Computed values

Cs6ZnTl6Ge6 (space group Pa-3), (110) surface by DFT-r2SCAN -> γ$_{surf}$ 0.20 J m⁻²
Cs2Te2S (space group Pnma) by r2SCAN+rVV10 -> shear modulus 9 GPa, elastic modulus (E) 22 GPa
C29H4 (space group P-1) by r2SCAN+rVV10 -> density 2.17 g/cm^3, signed distance to the hull of all other phases (positive above) 31 meV per atom, E$_{coh}$ 7.07 eV/atom, Fermi-level density of states 0.00 per eV per atom
gallium (space group R$\bar{3}$m, No. 166), no spin by DFT-HSE06 -> volume 22.1 Å³ per atom [expt.: Ga (Cmcm): volume = 18.63 Å³/atom (220 K, diffraction)]
ScZrCoNiAs$_{2}$ (space group R3m, No. 160) by DFT-r2SCAN -> bulk modulus B$_{0}$ 144 GPa
2H-molybdenum diselenide by r2SCAN+D4 -> density 6.68 g/cm^3, signed distance to the hull of all other phases (positive above) -235 meV per atom [expt.: density = 6.9 g/cm³]
SnGeO4 (space group Cmmm) by DFT-r2SCAN -> heat of formation -1.79 eV/atom
CoBe$_{8}$Ga (space group R$\bar{3}$m, No. 166) by r2SCAN with the coupling to phonons -> electronic heat capacity coefficient γ$_{el}$ (r2SCAN functional) 8.51 mJ/(mol K²)
KInTe$_{2}$ (space group I4/mcm, No. 140) by r2SCAN with independent particles and HSE06's gap -> spread in the absorption edge across light polarizations 0.17 eV, electronic contribution to the relative permittivity at the independent-particle level 6.91, maximum theoretical power conversion efficiency (PCE) of a solar absorber layer 500 nm thick 8.1 %, absorption coefficient at 589 nm 0.00 per μm
BaCo(SO$_{4}$)$_{2}$ (space group C2/m, No. 12) by r2SCAN+U (remark: without LO-TO splitting) -> highest optical phonon frequency at Γ 1220 cm-1
CaPb3Se3S (space group Pm-3m) by r2SCAN+rVV10 -> volume 27.6 Å³ per atom
SbOF (space group P212121), (001) surface by r2SCAN+D4 -> γ$_{surf}$ 0.14 J m⁻²
NaLuF4 (space group I41/amd) by DFT-r2SCAN -> density 6.05 g/cm^3, E$_{coh}$ 5.42 eV/atom
Ca$_{4}$IrIn (space group C2/c, No. 15) by r2SCAN, from the optical spectrum -> conduction-electron plasma energy 2.28 eV
GeSi$_{5}$ (space group Pbam, No. 55) by DFT-HSE06 -> computed minimum direct band gap 1.30 eV
RaNbO$_{3}$ (space group P6$_{3}$/mmc, No. 194) by DFT-r2SCAN -> computed band-gap energy 0.00 eV